crystal  symmetry  system  method  remark  result  lab value
H4MnO2Cl2  C2/m  -  r²SCAN  not the ground state  lattice parameter along the a axis 7.341 Å; b-axis lattice constant 8.654 Å; c-axis length 3.686 Å  a = 7.406, b = 8.803, c = 3.688 Å (298 K, X-ray powder diffraction, on the paper's own axes)
β-CoAl  -  Hf_Al defect, 12.5% Hf doping  LDA  -  DOS near EF (about ±0.4 eV) 0.563 states/eV per atom; largest local magnetic moment (spin contribution) 0.000 μ_B  -
NiIn2 (010) surface  Fddd  7.0 Å thick film  HSE  -  theoretical Eg 0.00 eV  -
H2MnOCl2  Pnma  P_O defect, 25% P doping  HLE17  doubtful: the cell's symmetry or starting geometry may have kept it from a lower structure  total spin moment ms of the cell 20.99 μ_B; largest local magnetic moment (spin contribution) 4.639 μ_B  -
Rh6Zn5B (010) surface  Immm  8.9 Å thick film  r²SCAN+SOC  -  DOS near EF (about ±0.2 eV) 0.568 states/eV per atom  -
TiWCrCo5  Amm2  -  GGA-PBEsol  -  cell volume per atom 11.4 A^3/atom  -
AuHf  P4/nmm  neutral O_i defect, relative to the pure elements, supercell of 32 atoms  GGA-PBEsol  -  formation energy E_f -4.90 eV  -
YMn2Si  R3m  neutral V_Mn defect (site 1 of 2), relative to the pure elements, supercell of 32 atoms  r²SCAN  -  formation energy E_f 1.01 eV  -
fcc Fe  Fm-3m  Al substituting for Fe, 1 in 27  optB88-vdW  doubtful: it includes the strain energy of another functional's geometry  substitution energy -1.31 eV  -
Co2NiCu2  R-3m  -  GGA-PBEsol  -  cell volume per atom 10.8 A^3/atom  -
Ti2VSe6  C2/m  -  rVV10  -  mean layer spacing 6.309 Å  -
brownmillerite-type Ca2Al2O5  -  As_O defect (site 1 of 3), 10% As doping  HSE  -  theoretical largest energy gap near the Fermi level 1.562 eV; theoretical E_gap (HOMO-LUMO) 1.283 eV; total spin moment ms of the cell 1 μ_B; largest local magnetic moment (spin contribution) 0.504 μ_B  -
FePt4Pd4 (110) surface  I4/mmm  17.4 Å thick film  r²SCAN  -  mean distance to the closest neighbouring atom 2.696 Å; slab thickness between the outermost nuclei 15.52 Å; shortest nearest-neighbor distance 2.660 Å  -
Hg2ZnTe3 (010) surface  Cc  20.3 Å thick film  HSE  -  ionization energy 5.36 eV  -
CuInSnSe4  Imma  -  HSE  -  lattice parameter along the a axis 7.822 Å; b-axis lattice constant 7.852 Å; c-axis length 11.05 Å; density ρ 6.000 g/cm3; mean distance to the closest neighbouring atom 2.534 Å; mean nearest-neighbour (NN) distance of copper for a coordination number of 4 2.474 Å  CuInSnSe4 (tetragonal): density = 5.7 g/cm³ (experimental)
Sr2SeBr2  -  freestanding sheet  HSE  -  ionization energy 7.34 eV  -
FeIr3Ag2Rh10  P4mm  middle dopant–dopant configuration  BEEF-vdW  doubtful: it includes the strain energy of another functional's geometry  pair binding energy (negative = bound) 0.352 eV  -
Au3Ag3Al2  P-62m  Hg_Au defect, 1 out of 9  r²SCAN  -  substitution energy 1.07 eV  -
Ba2GeO4  P21/m  neutral V_Ge defect, 28-atom supercell  HSE  -  theoretical largest energy gap near the Fermi level 4.182 eV; theoretical E_gap (HOMO-LUMO) 4.182 eV  -
WMoSe4  R3m  -  GFN1-xTB (tight binding)  doubtful: it relaxed to a cell whose proportions differ from the given one's by over 8%  theoretical largest energy gap near the Fermi level 1.054 eV; theoretical E_gap (HOMO-LUMO) 1.054 eV  Mo0.5W0.5Se2 (monolayer, P63/mmc): optical gap = 1.65 eV (monolayer, 12 K, photoluminescence)
Sc6SiSe3S2 (010) surface  C2/m  5.6 Å thick film  GGA-PBEsol  -  DOS near EF (about ±0.2 eV) 0.427 states/eV per atom  -
WTe2  -  Bi substituting for Te in a sheet, 1 in 24  r²SCAN  doubtful  substitution energy 1.66 eV  -
LaAgZn2 (100) surface  Pnma  10.5 Å thick film  HSE  -  theoretical Eg 0.00 eV  -
Mg3CdSn2O8  Imm2  N_O defect (next to 1 Cd, 2 Mg and 1 Sn), 1 out of 16  r²SCAN  -  substitution energy 5.28 eV  -